SrZrO3 (space group Pnma), +1% biaxial strain in the (100) plane by r2SCAN => average volume per atom 14.1 Å³/atom [measured: unstrained SrZrO3 (Pnma): volume = 13.79 Å³/atom (diffraction)]
orthorhombic BiKMg2RbSb (space group Pmm2, No. 25) by PBEsol => average volume per atom 33.2 Å³/atom
tetragonal As4AuHf2 (space group P-4m2, No. 115), in the unit cell of Hf2CuAs4 by HSE06 => calculated band gap 0.00 eV
BaLuCuTe3 (space group Cmcm) by PBEsol => directionally averaged hole effective mass (harmonic mean) 0.273 m_0, median optical excitation energy 3.698 eV
BaIn6Pb2 (space group P4/mmm) by r2SCAN (remark: doubtful: the k-mesh, or the interpolation on it, may be too coarse) => lattice parameter a 4.762 Å, lattice constant c 12.07 Å
Bi2Ir2O7 (space group Fd-3m), +0.8% uniaxial strain along [111] by PBEsol => average DOS within approximately ±0.4 eV of the Fermi level 0.342 states/eV per atom, strain-induced change in total energy 0.536 meV/atom, σ (uniaxial, tension positive) 1.875 GPa
cubic AsF6RbTl2 (space group Fm-3m, No. 225), in the unit cell of Cs2RbAsF6 by r2SCAN => median optical excitation energy 8.041 eV
rhombohedral Co4RhTi3 (space group R-3m, No. 166) by PBEsol => elastic stiffness constant C33 331.5 GPa, elastic stiffness constant C44 55.50 GPa, Poisson's ratio νH in the Hill approximation 0.372, polycrystalline longitudinal elastic wave velocity vl 5.995 km s⁻¹, S-wave velocity of the polycrystalline material 2.705 km s⁻¹, θD^el 393.7 K